At the DFT-PBEsol level, Au12Zn3Cu [Im-3m] (remark: doubtful: the k-mesh, or the interpolation on it, may be too coarse) shows an electronic DOS in a window of about ±0.4 eV centered on the Fermi energy of 0.330 states/eV per atom.

According to DFT-PBEsol, Co2NiIr2Al5 [P1] (Cm order) has an electronic DOS in a window of about ±0.4 eV centered on the Fermi energy of 0.458 states/eV per atom, a spin polarization near the Fermi level of 3.76 % and a largest atomic spin magnetic moment of 0.384 Bohr magnetons.

At the DFT-r2SCAN level, Sc5Pb4 [C2/m] shows an electronic DOS in a window of about ±0.2 eV centered on the Fermi energy of 0.676 states/eV per atom, a Hill shear modulus of 34.67 GPa, a Young's modulus (Voigt–Reuss–Hill average) of 88.46 GPa, a Voigt-Reuss-Hill Poisson ratio ν_VRH of 0.276, a longitudinal wave velocity of the polycrystalline aggregate of 3.741 km/s and a shear sound speed (polycrystalline) of 2.082 km/s.

According to DFT-r2SCAN, PtCo5Al6 [Cmmm] (at 2 GPa) has a largest Co–ligand distance in the first coordination shell of 2.879 Å and a relative volume change of -1.053 %.

At the PET-OMat-S (machine-learned potential) level, LaZnAl [P63mc] (+1.12% shear strain between [11-20] and [1-100]) shows an E_strained − E_unstrained of 0.334 meV/atom and a shear stress component of 0.396 GPa.

At the DFT-PBEsol level, TiCoNi2 [P4/mmm] shows a magnetic moment per atom of 0.18 μB/atom.

At the DFT-r2SCAN level, Co3Si [Pm-3m] (spins ferromagnetic) shows a magnetic moment per atom of 1.13 μB/atom.

At the DFT-r2SCAN level, ZrMn6GaSi5 [P-6m2] shows a magnetic moment per atom of 0.90 μB/atom.

At the DFT-r2SCAN level, W2Pt2AlCu [P21/m] (-1% biaxial strain in the (001) plane) shows an electronic DOS in a window of about ±0.4 eV centered on the Fermi energy of 0.481 states/eV per atom, an E_strained − E_unstrained of 2.987 meV/atom and an average in-plane normal stress (+ tensile, − compressive) of -3.543 GPa.

According to DFT-HSE06, In2AlSe4 [I-42m] has an electronic DOS in a window of about ±0.4 eV centered on the Fermi energy of 0.271 states/eV per atom.

At the PBEsol+D3 level, ordered SrAuP0.5As0.5 [P-6m2] (remark: without LO-TO splitting) shows a top zone-centre optical mode of 215 cm⁻¹.

According to DFT-HSE06, Ba2P2O7 [C2/m] has a calculated band gap of 6.49 eV.

In experiments on unstrained NbS (P-6m2), the volume is 15.55 Å³/atom (diffraction). According to DFT-r2SCAN, NbS [P-6m2] (+0.75% uniaxial strain along [1-100]) has a cell volume per atom of 15.7 Å³/atom.

At the GW (G₀W₀@HSE06) level, ordered Ba0.5Ca0.5HfO3 [P4/mmm] shows a calculated Eg^dir of 5.983 eV.

According to DFT-r2SCAN, CoCuAuNi2 [P4mm] has a cell volume per atom of 12.2 Å³/atom.

At the GLLB-SC level, SrS3 [Aea2] (-1.2% biaxial strain in the (001) plane) shows a reciprocal of the direction-averaged inverse hole effective mass of 0.890 m₀.

According to DFT-PBEsol, Ti2GaSi [P63/mmc] has a heat of formation of -0.34 eV/atom.

At the MS1 level, ordered ScAl0.5In0.5Te3 [Cm] (remark: doubtful: it includes the strain energy of another functional's geometry) shows a heat of formation of -0.78 eV/atom.

According to HISS, ErPS4 [I41/amd] has a magnetic moment per atom of 0.50 μB/atom.

At the mBEEF level, Ti3Au5 [P4/mmm] (+2.25% shear strain between [001] and [100]) shows a magnetic moment per atom of 0.32 μB/atom.

Measurements on TiAu2 (I4/mmm) find a volume of 16.74 Å³/atom (diffraction). According to SOGGA, TiAu2 [I4/mmm] has a cell volume per atom of 16.2 Å³/atom.

At the DFT-HSE06 level, AgBGeS4 [I-4] shows a calculated Eg^dir of 3.316 eV and a median ħω of optical transitions of 6.927 eV.

At the DFT-r2SCAN level, TiVGe4 [F222] (+2.4% biaxial strain in the (001) plane, other dimensions held) shows a mean NN distance of 2.607 Å, a minimum first-shell distance around Ti of 2.605 Å and a largest Ti–ligand distance in the first coordination shell of 2.909 Å.

At the DFT-HSE06 level, CuGa3As2Se2 [P-4m2] shows a conduction-band effective mass of 0.08 m₀.

At the TM level, AlVNb2O8 [Cm] (spins alternating (001) planes) shows a largest atomic spin magnetic moment of 1.711 Bohr magnetons.

At the N12 level, KTlI2 [R-3m] shows a bulk modulus of 12 GPa.

At the MACE-MPA-0 (machine-learned potential) level, Cd3Pb4S3Se4 [R3m] shows a cell volume per atom of 25.8 Å³/atom.

According to DFT-HSE06, Ni3CuIn2 [P3m1] has an electronic DOS in a window of about ±0.2 eV centered on the Fermi energy of 0.513 states/eV per atom.

At the DFT-PBEsol level, ordered W0.6Mo0.4 [Fmmm] (+1.5% uniaxial strain along [001]) shows an electronic DOS in a window of about ±0.2 eV centered on the Fermi energy of 0.544 states/eV per atom and a uniaxial tensile stress (negative in compression) of 5.328 GPa.

Experiment gives Sn (Fd-3m) a volume of 34.19 Å³/atom (diffraction). At the GFN1-xTB (tight binding) level, alpha-Sn [Fd-3m] shows a cell volume per atom of 34.4 Å³/atom.

According to rev-vdW-DF2, V2CSb [P63/mmc] has a heat of formation of -0.34 eV/atom.

According to SevenNet-l3i5 (machine-learned potential), Zn2In3MnS8 [R-3m] has a single-crystal elastic constant C44 of 18.27 GPa, a Voigt-Reuss-Hill Poisson ratio ν_VRH of 0.351, a longitudinal wave velocity of the polycrystalline aggregate of 4.704 km/s, a shear sound speed (polycrystalline) of 2.252 km/s and a Debye characteristic temperature from elastic data of 271.9 K.